Simulation summary

a H6 Ni1 Sr1(11-20) slab [R-3m] (7.0 Å film) was studied in DFT-HSE06, where its valence band maximum below the vacuum level equals 6.0 eV.
A nitrogen-on-oxygen substitution (next to 1 V) in Ca1 O5 V2 [Pmmn] (1 in 20) was studied in DFT-PBEsol (remark: not the ground state), where its net magnetic moment of the simulation cell (spin only) equals 7 μB and its largest single-site spin moment (m_max) equals 0.733 μB.
Within DFT-r2SCAN, an indium-on-mercury substitution in Ag1 Cu1 Ge1 Hg1 Se4 [I-4] (1 in 4) is found to have a length of lattice vector a of 5.956 Å, a c-axis lattice parameter of 11.28 Å, an average distance from the impurity site to the 4 nearest atoms of 2.678 Å and a change in cell volume per atom of 0.706 %.
Within DFT-r2SCAN, a tin-on-aluminum substitution (15-fold site) in Al8 Ge1 Ir2 [C2/m] (12.5% Sn) is found to have a DOS within ~0.4 eV of EF of 0.188 states/eV per atom.
A bromine-on-tellurium substitution (next to 3 Hg and 1 Zn) in Hg2 S3 Te1 Zn2 [Pm] (1 in 4) was studied in MACE-MPA-0 (machine-learned potential), where its ΔE_sub equals -0.9 eV.
Within DFT-HSE06, Ni1 O4 Pt1 [P2/m] is found to have a theoretical VBM–CBM gap of 1.6 eV.
HfIn2 [Cmmm] was studied in DFT-PBEsol, where its E_f equals -0.2 eV per atom.
Ca3 Ga3 Pt1 Sn2 [P-62m] was studied in PET-MAD-S 1.6 (machine-learned potential), where its lowest optical-branch frequency at the BZ center (negative for an imaginary mode) equals 65.73 cm-1.
A sheet of WO2Cl2 [Cc] (1 layer) was studied in DFT-HSE06, where its theoretical VBM–CBM gap equals 3.3 eV. In experiments on bulk WO2Cl2 (Cc), the band gap is 2.8 eV (UV-vis diffuse reflectance).
Within DFT-r2SCAN, a lead-on-bismuth substitution in a sheet of Bi2 F8 Ni1 (1 in 6) (remark: not the ground state) is found to have a length of lattice vector a of 3.472 Å, a cell length b of 19.36 Å, a height difference Δz between the highest and lowest atoms of 2.993 Å, an average distance from the impurity site to the 8 nearest atoms of 2.397 Å and a relative change in area per atom of -0.262 %.
A nanosheet of I2 Sr1 [R-3m] (1 layer) was studied in rVV10, where its electron band mass equals 0.59 m₀.
Within DFT-HSE06, a Br2 Zn1(110) slab [I-42d] (6.1 Å film) is found to have a theoretical VBM–CBM gap of 4.6 eV.